Crystal	Space group	System	Theory	Remark	Result	experiment
AlHCl2* → AlCl2* + H* on Cu(111)	-	-	harmonic transition-state theory on r²SCAN+rVV10//rev-vdW-DF2	the same calculation in rev-vdW-DF2 missed its lab check on barriers	log10 k_b (s⁻¹ per site, unit coverages) at 300 °C 11.6; log10 of the reactive sticking coefficient at 300 °C 0.0	-
isolated neutral Mn–Os atom pair	-	lowest state found, impact parameter b = 0, vs. E_cm	scalar-relativistic MP2	not checked against measurements; lacks spin-orbit coupling, which matters here; less sure, as one determinant describes the pair poorly; far from CCSD(T), as second order isn't enough	minimum approach distance at an energy of 10 eV 1.413 Å	-
the reaction Ni(CH3)Cl* → NiCl* + CH3* on Al/Ni-terminated NiAl(110)	-	-	rev-vdW-DF2	this method puts whole depositions too far uphill	reaction energy E_rxn, non-interacting separate adsorbates 0.35 eV	-
O diffusion along the coincidence interface of Rh(111) with O-terminated α-quartz SiO2(0001)	-	coincidence-site match of 13:4 surface cells, θ = 13.9°, SiO2 strain -1.5%, -1.5%	RPBE	the same calculation in r2SCAN missed its lab check; an idealized interface	relative energy of substitutional O, referenced to the most stable O state there 0.00 eV; energy penalty for interstitial occupancy by O relative to its most stable state there 0.05 eV	-
monoclinic HfZrO4	Pc	Pt-for-Hf substitution (PtHf), defect with net charge 0 in the polar orthorhombic polymorph, (001) planes occupied alternately by hafnium and zirconium	r2SCAN	-	avg. Bader charge (3 O sites, 2.0 Å from defect center) -1.14 e; avg. Bader charge (3 O sites, 2.1 Å from defect center) -1.18 e; Bader charge on a single O atom at 2.9 Å from the defect centre -1.26 e; Bader charge on a single Zr atom at 3.2 Å from the defect centre 2.67 e; Bader charge on a single O atom at 3.3 Å from the defect centre -1.31 e; avg. Bader charge (2 Zr sites, 3.4 Å from defect center) 2.67 e	-
hydroxylated m-HfO2(-111) with terminal and bridging OH coverages of 2.3 and 2.3 nm⁻²	-	C atom (bonded to 2 H, N and C) of intact adsorbed BuNH2, coverage = 0.76/nm2	HSE06 ΔSCF on r²SCAN+rVV10 geometries	not checked against measurements	core-level C 1s binding-energy shift (relative to C bonded to 2 H, N and C in gaseous BuNH2) -0.19 eV	-
trimethyl(pyrrolidino)silane adsorbed on Co(0001), with a full layer of H in fcc hollows	-	non-dissociative adsorption, θ = 1.19 nm⁻²	r²SCAN+rVV10	not checked against measurements	E_ad (negative values indicate attraction to the surface) -0.73 eV	-
ScNi	Pm-3m	-	r2SCAN	-	cell length a 3.147 Å	a = 3.171 Å (diffraction)
surface reaction CH3CH2CH2_ads → CH3CHCH2_ads + H_ads on Al3Sc(111), Al/Sc termination	-	-	RPBE//rev-vdW-DF2	-	intrinsic activation energy of the surface step, from the adsorbed reactant 0.80 eV	-
cleavage of bromine from surface-bound SiBrN(CH3)2, with SiN(CH3)2 and Br both staying adsorbed, on C54-TiSi2(111) terminated by silicon	-	-	harmonic transition-state theory on RPBE//rev-vdW-DF2	-	log10 of the forward rate constant in s⁻¹ at 200 °C 10.6; log10 of the forward rate constant in s⁻¹ at 300 °C 11.1; log10 of the forward rate constant in s⁻¹ at 400 °C 11.5; log10 k_b (s⁻¹ per site, unit coverages) at 300 °C 11.6	-
Si(001)-2×1 surface with a single subsurface P atom beneath the reactive site, otherwise clean	-	reaction BH2* → BH* + H* (decomposition of an adsorbed fragment; the group's H moves to a surface Si atom that is three or more bonds from its site, and its B atom bonds to a surface Si atom that is two bonds from its site) at the two atoms of one dimer (Si-BH2 and Si-H), slab model with a 2.36 nm² lateral cell	r²SCAN+rVV10	its electronic state is in doubt; the surface rearranged as it relaxed	d(H–Si) at the TS (bond formed) 1.71 Å; d(B–Si) at the TS (bond formed) 2.05 Å; d(B–H) at the TS (bond cleaved) 1.53 Å; lower bound on ν_imag at the transition state 458 cm-1	-
a-InGaZnO (In:Ga:Zn = 4:2:3)	-	O atom (neighbours In at 2.12 Å (which has 6 O), In at 2.14 Å (6 O), In at 2.18 Å (6 O); 2.84 Å from the defect) at an O vacancy (charge +1; the missing O was bonded to 2 In and 1 Ga; nearest metals Ga at 1.7 Å, In at 2.0 Å, In at 2.1 Å, In at 3.1 Å and Ga at 3.2 Å)	LAK on r²SCAN geometries	not checked against measurements; a learned potential made the glass; this form is never the stable one in HSE06	A_iso(¹⁷O) -45.5 MHz; smallest-magnitude principal component of the oxygen-17 hyperfine interaction -37.1 MHz; intermediate-magnitude principal value of the ¹⁷O hyperfine tensor -37.2 MHz; largest-magnitude ¹⁷O A-tensor principal component -62.3 MHz	-